{"compound": "wurtzite GaP", "method": "PBEsol", "remark": "without LO-TO splitting", "top zone-centre optical mode [1/cm]": 366, "experimental value": "GaP (zinc blende, F-43m): highest zone-centre phonon = 367 cm⁻¹ (Raman spectroscopy)"}
{"compound": "Zr₂TiTaSi₄", "space_group": "#25", "method": "r²SCAN+rVV10", "remark": "doubtful: it includes the strain energy of another functional's geometry", "formation energy from the elements [eV per atom]": -0.5}
{"compound": "CsBaI₃", "space_group": "#62", "method": "PBEsol", "CBM effective mass [m0]": 0.94}
{"compound": "Pb2TiBiO6", "space_group": "Fm-3m", "method": "LDA", "volume [A^3/atom]": 14}
{"compound": "cubic BaTiO₃", "system": "+1% uniaxial strain along [110], other dimensions held", "method": "PBEsol", "remark": "doubtful", "harmonic mean of the directional hole effective masses [m0]": 1.136}
{"compound": "ScInN2", "space_group": "R-3m", "system": "+1.5% uniaxial strain along [0001], other dimensions held", "method": "PBEsol", "one-third of the trace of the high-frequency dielectric tensor": 9.482}
{"compound": "Fe₂Pt₃Ni₃", "space_group": "#99", "method": "PBEsol", "magnetic moment per atom [μB/atom]": 1.1}
{"compound": "RuNiSi₂", "space_group": "#4", "system": "+1% uniaxial strain along [010]", "method": "PBEsol", "calculated band-gap energy [eV]": 0.0}
{"compound": "NbZrO₄", "space_group": "#115", "method": "PBE", "formation energy from the elements [eV per atom]": -2.9}
{"compound": "In3GaS4", "system": "sheet, +0.5% biaxial strain in its plane", "method": "PBE", "harmonic mean of the directional hole effective masses [m0]": 6.286}
{"compound": "TiTaCu₂", "space_group": "#225", "method": "EAM (force field)", "B_0 [GPa]": 140}
{"compound": "CdZnSeTe", "space_group": "#160", "system": "+1.2% biaxial strain in the (10-10) plane", "method": "LDA", "remark": "without LO-TO splitting", "top zone-centre optical mode [1/cm]": 186}
{"compound": "TiMoN₂", "space_group": "#164", "method": "PBE", "remark": "doubtful", "Fermi velocity averaged over the Fermi surface [10⁵ m/s]": 3.369}
{"compound": "CsCl-type CsBr", "system": "at 1 GPa", "method": "HSE06@PBE", "calculated smallest valence-to-conduction band gap at the same k-point [eV]": 5.743, "experimental value": "CsBr (Pm-3m) at ambient pressure: band gap = 7.18 eV"}
{"compound": "TiCoPtAl", "space_group": "P4mm", "method": "PBEsol", "crystal density [g cm⁻³]": 10.07, "average nearest-neighbor distance [Å]": 2.571, "unit-cell edge length a [Å]": 3.098, "lattice parameter c [Å]": 5.647, "mean Co-site bond distance (CN = 14) [Å]": 2.753}
{"compound": "SrCaTa₂O₆", "space_group": "#121", "method": "PBE", "unit-cell edge length a [Å]": 5.667, "lattice parameter c [Å]": 8.131, "crystal density [g cm⁻³]": 7.448, "average nearest-neighbor distance [Å]": 2.150}
{"compound": "PTaO₄", "space_group": "#65", "method": "MACE-MPA-0+D3(BJ) (machine-learned potential)", "volume [A^3/atom]": 10}
{"compound": "BaCaTi2O6", "space_group": "R3m", "method": "MACE-MPA-0 (machine-learned potential)", "lowest q = 0 optical phonon frequency ν_opt (minus sign if imaginary) [1/cm]": -120.5}
{"compound": "In₂Al₂PAs₃", "space_group": "#25", "method": "PBEsol", "formation energy from the elements [eV per atom]": -0.3}
{"compound": "cuprite-type Au₂O", "method": "HSE06+D3(BJ)", "calculated smallest valence-to-conduction band gap at the same k-point [eV]": 1.148}
{"compound": "SiSn", "space_group": "#186", "system": "+1% biaxial strain in the (0001) plane, other dimensions held", "method": "PBE", "strain energy E_s [meV per atom]": 2.378}
{"compound": "Ta₆O₁₃", "space_group": "#12", "method": "PBE", "volume [A^3/atom]": 14}
{"compound": "AgAl", "space_group": "#65", "system": "at 2.5 GPa", "method": "PBEsol", "volume [A^3/atom]": 16, "experimental value": "AgAl (R-3m) at ambient pressure: volume = 17.18 Å³/atom (diffraction)"}
{"compound": "GaBP2", "space_group": "P3m1", "system": "-1% biaxial strain in the (0001) plane", "method": "SevenNet-0 (machine-learned potential)", "volume [A^3/atom]": 15}
{"compound": "In₃Ga₂AlP₆", "space_group": "#8", "method": "LDA", "CBM effective mass [m0]": 0.12}
{"compound": "Bi₂FeAlO₆", "space_group": "#146", "system": "+3% biaxial strain in the (0001) plane, other dimensions held", "method": "PBEsol", "remark": "not the ground state; doubtful: two programs disagree under PBEsol", "CBM effective mass [m0]": 5.15}
{"compound": "CdPb₄Se₅", "space_group": "#119", "method": "GFN1-xTB (tight binding)", "lowest q = 0 optical phonon frequency ν_opt (minus sign if imaginary) [1/cm]": -32.63}
{"compound": "HfZrSn₂S₈", "space_group": "#12", "system": "+0.5% uniaxial strain along [010]", "method": "MACE-MPA-0+D3(BJ) (machine-learned potential)", "strain energy E_s [meV per atom]": 0.141, "σ_uniaxial (tensile > 0) [GPa]": 0.386}
{"compound": "ScYN₂", "space_group": "#123", "method": "PBE", "remark": "without LO-TO splitting", "top zone-centre optical mode [1/cm]": 515}
{"compound": "Cd4HgS5", "space_group": "I-4m2", "method": "LDA", "remark": "doubtful: it includes the strain energy of another functional's geometry", "formation energy from the elements [eV per atom]": -0.5}
{"compound": "CoPbH3", "space_group": "Cmcm", "system": "+2.4% biaxial strain in the (010) plane, other dimensions held", "method": "r²SCAN+rVV10", "average DOS within approximately ±0.2 eV of the Fermi level [states/eV per atom]": 0.453, "strain energy E_s [meV per atom]": 6.073, "mean in-plane stress (negative in compression) [GPa]": 3.495}
{"compound": "ScGaAl₂N₄", "space_group": "#111", "system": "+1.5% shear strain between [001] and [100]", "method": "PBE", "CBM effective mass [m0]": 0.31}